Task: estimate the DFT-HSE06 result for CdLuAsS (R3m).
Answer: computed minimum direct band gap 2.083 eV

Task: estimate the DFT (LDA) result for Mg5S3Se2 (I-4m2).
Answer: computed minimum direct band gap 2.861 eV

Q: What does DFT-HSE06 give for MgHgTe2 (Pmn2_1) (2 GPa)?
A: The computed minimum direct band gap is 1.486 eV.

Q: What does DFT-HSE06 give for Rb2Mg2SbBi (P4mm)?
A: The computed minimum direct band gap is 1.363 eV.

Task: estimate the DFT-HSE06 result for Ga5AlSb6 (C222).
Answer: computed minimum direct band gap 0.941 eV and harmonic average of the effective mass of holes over crystal directions 0.103 m0

Task: estimate the EV93 result for Sr2ZnO3 (Immm).
Answer: computed minimum direct band gap 2.845 eV

Task: estimate the DFT-r2SCAN result for In3AlN4 (P-43m) (+2% biaxial strain in the (001) plane, other dimensions held).
Answer: computed minimum direct band gap 0.691 eV

Q: What does HISS give for Cs2NaIrCl6 (P-3m1)?
A: The computed minimum direct band gap is 4.548 eV.

Q: What does DD-RSH-CAM give for LaSc2F3At6 (Cm) (at the lattice parameters of LaY2F3At6)?
A: The computed minimum direct band gap is 3.191 eV.

Task: estimate the DFT-HSE06 result for perovskite KTaO3 (-2% uniaxial deformation along [111]).
Answer: computed minimum direct band gap 4.048 eV, energy difference ΔE with respect to the unstrained lattice 4.655 meV per atom and uniaxial stress σ (positive in tension) -5.729 GPa
Measurements on unstrained KTaO3 (Pm-3m) find a smallest direct gap of 4.35 eV (single crystal, spectroscopic ellipsometry).

Task: estimate the r2SCAN0 result for AlVO4 (Cmcm).
Answer: computed minimum direct band gap 5.729 eV

Task: estimate the DFT-HSE06 result for SrAl2Te4 (I422).
Answer: computed minimum direct band gap 2.335 eV

Task: estimate the HSE12s result for half-Heusler HfPdSn.
Answer: computed minimum direct band gap 1.636 eV

Q: What does PBEsol0+SOC give for Zn2SnGeN4 (I-4) (-0.5% uniaxial strain along [001])?
A: The computed minimum direct band gap is 2.644 eV.

Q: What does GW (G₀W₀@r2SCAN) give for ZrGe4SiN8 (R3m)?
A: The computed minimum direct band gap is 2.626 eV.

Task: estimate the GW (G₀W₀@HSE06) result for Li2H6PtO6 (P-3) (-1.5% equibiaxial strain in (0001)).
Answer: computed minimum direct band gap 6.153 eV

Q: What does DFT-HSE06 give for chalcopyrite AgAlSe2 (I-42d) (-2% uniaxial strain along [100])?
A: The computed minimum direct band gap is 2.328 eV.
When unstrained AgAlSe2 (I-42d) is measured, the band gap is 2.7 eV (powder, diffuse reflectance).

Q: What does DFT-HSE06 give for Cs2KCo3Se6 (C2/m) (-1.2% equibiaxial strain in (100))?
A: The computed minimum direct band gap is 1.759 eV, the energy difference ΔE with respect to the unstrained lattice is 2.058 meV per atom and the mean biaxial stress (tension positive) is -1.214 GPa.

Q: What does DFT-HSE06 give for Sr4AsP11 (P1)?
A: The computed minimum direct band gap is 2.165 eV.

Task: estimate the DFT-PBEsol result for HfTi2Fe3Al6 (Imm2).
Answer: computed minimum direct band gap 0.683 eV

Task: estimate the DFT-r2SCAN result for ScInN2 (R-3m) (9 GPa).
Answer: computed minimum direct band gap 3.344 eV

Task: estimate the TASK result for LaBrI2 (Cmcm) (+1.5% equibiaxial strain in (010)).
Answer: computed minimum direct band gap 3.439 eV

Q: What does DD-r2SCANH give for LiHfIrPb (F-43m)?
A: The computed minimum direct band gap is 1.511 eV.

Task: estimate the DFT-HSE06 result for TlF (P4/nmm).
Answer: computed minimum direct band gap 3.834 eV